Calculations on ordered La5Mg0.5Cd0.5 [I4/mmm, no. 139] with LDA (remark: doubtful: it includes the strain energy of another functional's geometry) yield a formation energy of -0.05 eV atom⁻¹. With DD-r2SCANH, we obtain for In3AlP2As2 [Amm2] (+1.5% uniaxial strain along [001]) a calculated minimum direct energy gap of 1.424 eV. Calculations on SrPtSi2 [R-3m, no. 166] with BEEF-vdW yield a V/N of 21.0 A^3/atom. Calculations on SrPtP2 [P2/m, no. 10] (fixed SrPtAs2 cell) with optB88-vdW yield an electronic density of states near the Fermi level (within about 0.2 eV) of 0.127 states/eV per atom. With AK13, we obtain for ordered Mg0.5Hg0.5S [Pmc2_1, no. 26] an average high-frequency dielectric constant of 4.679 and a static refractive index n(0) averaged over directions of 2.163. With MACE-MPA-0 (machine-learned potential), we obtain for Y2CuO2 [I4/mmm, no. 139] (fixed Y2AuO2 cell) a lowest Γ-point phonon frequency excluding acoustic modes (imaginary reported as negative) of 43.89 1/cm. Calculations on Zr2TiS3H3Cl3 [Cm, no. 8] with r2SCAN+D3(BJ) yield a formation energy of -1.49 eV atom⁻¹. With r2SCAN, we obtain for BaCaGe4S10 [P1] (remark: doubtful) an orientationally averaged effective hole mass (harmonic average) of 0.778 m_0. Calculations on HfZrTaN3 [C2/c] with PBEsol (remark: doubtful: the cell and its end members may not have kept one structure) yield a mixing energy relative to Hf2TaN3 and Zr2TaN3 in the Immm structure of -1.396 meV/atom. With PBEsol, we obtain for TlNbO4 [Pnc2] (remark: doubtful: two programs disagree under PBEsol) a conduction-band effective mass of 0.84 m_0. With PET-OMat-S (machine-learned potential), we obtain for Pd5Sn7 [I4mm, no. 107] (-4.5% [100] uniaxial strain) (remark: without LO-TO splitting) a highest optical phonon frequency at Γ of 196 1/cm. With r2SCAN+rVV10, we obtain for cubic zirconium trialuminide a calculated electronic band gap of 0.00 eV. Experiment gives ZrAl3 (tetragonal, I4/mmm) a band gap of 0 eV (a metal, no gap). With PET-OMat-S+D3(BJ) (machine-learned potential), we obtain for ordered GaP0.25Sb0.75 [P-4m2, no. 115] a V/N of 26.5 A^3/atom. Calculations on Cs3Rb3ZnHg2Te3 [Imm2] with r2SCAN+D3(BJ)-ATM (remark: doubtful: it includes the strain energy of another functional's geometry) yield a formation energy of -0.82 eV atom⁻¹. Calculations on bismuth tungstate (Bi2WO6) [Aea2, no. 41] (-0.75% [010] uniaxial strain) with r2SCAN yield a V/N of 13.9 A^3/atom. As measured, unstrained Bi2WO6 (Pca21) has a volume of 13.53 Å³/atom (296 K, diffraction). Calculations on Lu2SbTe [P4/mmm, no. 123] with PET-OMAD-S (machine-learned potential) yield a formation energy of -0.99 eV atom⁻¹. Calculations on CsIF [I4/mmm, no. 139] with SG4 yield an orientationally averaged effective hole mass (harmonic average) of 1.586 m_0, a G_H of 6.27 GPa, a polycrystalline Young's modulus (Hill) of 16.58 GPa, an elastic tensor component C11 of 19.86 GPa and an elastic tensor component C12 of 6.99 GPa. Calculations on Hf2In [P6_3/mmc, no. 194] with PBEsol yield a Debye characteristic temperature from elastic data of 247.0 K. Calculations on potassium hexafluorostannate (K2SnF6) [P-31m, no. 162] with HSE06 yield a calculated minimum direct energy gap of 7.935 eV. Calculations on Ba2InAlO5 [Imma, no. 74] with PBEsol yield an average high-frequency dielectric constant of 4.153 and a static refractive index n(0) averaged over directions of 2.038. With N12, we obtain for ordered NbW0.25Mo0.75 [P4/mmm, no. 123] a V/N of 16.5 A^3/atom. With vdW-DF3-opt1, we obtain for Y3NbN4 [Cmmm, no. 65] an electronic density of states near the Fermi level (within about 0.2 eV) of 0.247 states/eV per atom. Calculations on GeSn2S3Se3 [R3] with HISS yield a calculated electronic band gap of 1.55 eV. Calculations on Ca3MgN [Pm-3m, no. 221] with SOGGA yield a formation energy of -0.46 eV atom⁻¹.